Simulation summary

Q: What does optB88-vdW give for V3W [P4/mmm]?
A: The DOS near EF (about ±0.4 eV) is 1.347 states/eV per atom.

Task: estimate the SevenNet-0 (machine-learned potential) result for the neutral point defect Cr(Rh) in Cr2RhN [P-6m2] (36-atom cell, from the pure elements).
Answer: defect formation enthalpy ΔHf 0.23 eV

Q: What does PBEsol give for a (100)-oriented film of RbCuF3 (about 12 Å thick)?
A: The DOS near EF (about ±0.2 eV) is 0.250 states/eV per atom.

Task: estimate the HSEsol result for a (0001)-oriented film of Mn2Ga2Si (about 10 Å thick (on the ordered crystal's own axes), with Pb for the outermost Ga) (remark: doubtful).
Answer: WF 3.98 eV

Q: What does PBEsol+U give for the point defect Sc(La) in LTO La2NiO4 (25% Sc)?
A: The net spin magnetization integrated over the cell is 4 Bohr magnetons and the largest on-site spin moment is 1.743 Bohr magnetons.

Task: estimate the HSE06 result for the (11-20) surface of Cs2PtF6 [P-3m1] (12.4 Å film).
Answer: γ_surf 0.26 J/m2

Task: estimate the r²SCAN result for a (10-10) slab of Mg2Ga [P-62m] (18.7 Å film).
Answer: DOS near EF (about ±0.2 eV) 0.367 states/eV per atom

Q: What does HSE06 give for a (110) slab of Y8Zn2In [C2/m] (14.4 Å film)?
A: The WF is 2.81 eV.

Q: What does HISS give for a (010) slab of ZnSiO3 [Pnc2] (7.2 Å film)?
A: The CBM depth below vacuum is 2.79 eV.

Q: What does PBEsol+DMFT give for the point defect Mg(Ti) (next to 1 Al, 12 Fe and 3 Ti) in Ti3Fe8Al [P3m1] (1 in 9)?
A: The highest long-lived on-site d-electron moment in the paramagnetic (PM) phase is 1.063 Bohr magnetons and the largest instantaneous d-shell magnetic moment is 2.042 Bohr magnetons.

Task: estimate the r²SCAN result for the point defect S(Cl) in Tl2InTiCl6 [R-3] (1 in 18).
Answer: net spin magnetization integrated over the cell 2 Bohr magnetons and largest on-site spin moment 0.863 Bohr magnetons

Task: estimate the PBEsol result for W substituting for Zr in ZrZn3 [Pm-3m] (1 in 8).
Answer: DOS near EF (about ±0.4 eV) 0.574 states/eV per atom

Q: What does SevenNet-l3i5 (machine-learned potential) give for BNbO4 [F-43m] (remark: without LO-TO splitting)?
A: The ω_max(Γ) is 1095 cm⁻¹.

Q: What does HSE06 give for the (100) surface of CeS2 [P4/nmm] (8.0 Å film) (remark: doubtful: this k-mesh is coarse for a metal)?
A: The ionization energy is 6.92 eV.

Task: estimate the r²SCAN result for the point defect Be(Si) (site 1 of 2) in SiO2 [P-1] (1 in 12).
Answer: net spin magnetization integrated over the cell 2 Bohr magnetons and largest on-site spin moment 0.394 Bohr magnetons

Task: estimate the HSE06 result for a (010) slab of ZnGaNO [Pmc21] (11.2 Å film).
Answer: mean nearest-neighbor separation 1.896 angstrom, height difference between the highest and lowest nuclei in the film 9.235 angstrom and shortest nearest-neighbor distance 1.842 angstrom

Task: estimate the r²SCAN result for a (110) slab of HfNi2Ga [Fm-3m] (6.4 Å film).
Answer: mean nearest-neighbor separation 2.521 angstrom, height difference between the highest and lowest nuclei in the film 4.364 angstrom and shortest nearest-neighbor distance 2.483 angstrom

Task: estimate the HSE06 result for a (001) slab of PdAu4Ag4 [I4/mmm] (8.0 Å film) (remark: doubtful: the k-mesh, or the interpolation on it, may be too coarse).
Answer: DOS near EF (about ±0.2 eV) 0.243 states/eV per atom

Q: What does PBEsol give for a neutral Ba vacancy in BaZnCr2O8 [R-3] (48-atom cell, from the pure elements)?
A: The defect formation enthalpy ΔHf is 10.63 eV.

Task: estimate the HSE06+D3(BJ) result for the neutral point defect Va(Te) (site 3 of 4) in Hf3SSeTe4 [P3m1] (36-atom cell, from the pure elements) (remark: doubtful: it includes the strain energy of another functional's geometry).
Answer: defect formation enthalpy ΔHf 4.02 eV

Task: estimate the PBEsol result for a (11-20) slab of Fe3Co5 [P3m1] (6.1 Å film) (remark: doubtful: the cells may differ in a second way, such as a distortion that only some of them made, so their differences needn't come from the stated change).
Answer: DOS near EF (about ±0.2 eV) 0.960 states/eV per atom, spin polarization near EF -58.76 % and largest on-site spin moment 2.930 Bohr magnetons

Q: What does r²SCAN give for CsHIF7 [P-1]?
A: The cell volume per atom is 16.6 Å³/atom.
Measurements on it find a volume of 16.32 Å³/atom (120 K, diffraction).

Q: What does PBEsol give for the (110) surface of HfTi2V2N5 [I4/mmm] (8.5 Å film)?
A: The γ_surf is 1.31 J/m2.

Q: What does HSE06 give for Sb substituting for Sn (next to 1 Ge, 1 Si and 2 Sn) in SnGe2Si4 [P1] (1 in 4)?
A: The DOS near EF (about ±0.4 eV) is 0.178 states/eV per atom.

Q: What does PET-OMat-S (machine-learned potential) give for the point defect Sb(P) (next to 1 Al, 2 Ga and 1 In) in ordered In0.125Ga0.5Al0.375P [P-42m] (1 in 16)?
A: The substitution energy E_sub is 1.10 eV.

Task: estimate the HSE06 result for LaLu2NbO7 [Cmcm].
Answer: cell volume per atom 13.3 Å³/atom

Q: What does LDA give for KPdH [Cmcm]?
A: The average electron effective mass is 0.46 mₑ.

Q: What does PBEsol give for a (010) slab of ordered In0.5Ga0.5S [P21/m] (7.3 Å film)?
A: The γ_surf is 0.27 J/m2.

Q: What does MGGAC give for a (010) slab of Ca4PBr5 [C2/m] (4.2 Å film)?
A: The calculated band gap Eg is 2.73 eV.

Task: estimate the WC result for a (101) film of Ti3RuZn2 (about 9 Å thick ({310} on the underlying cubic axes)).
Answer: WF 3.26 eV

Task: estimate the HSEsol result for the neutral point defect Va(Si) in Li2SiO3 [Cmc21] (36-atom cell).
Answer: calculated widest gap in the density of states around EF 4.189 eV, calculated energy gap between occupied and unoccupied states 1.981 eV, net spin magnetization integrated over the cell 2 Bohr magnetons and largest on-site spin moment 0.804 Bohr magnetons

Task: estimate the r²SCAN result for the point defect Ta(W) in Mg3WN4 [Pmn21] (1 in 4).
Answer: lattice parameter a 6.780 angstrom, b-axis length 5.858 angstrom, lattice parameter c 5.212 angstrom, mean dopant-site bond length (CN = 4) 1.940 angstrom and change in cell volume per atom 0.715 %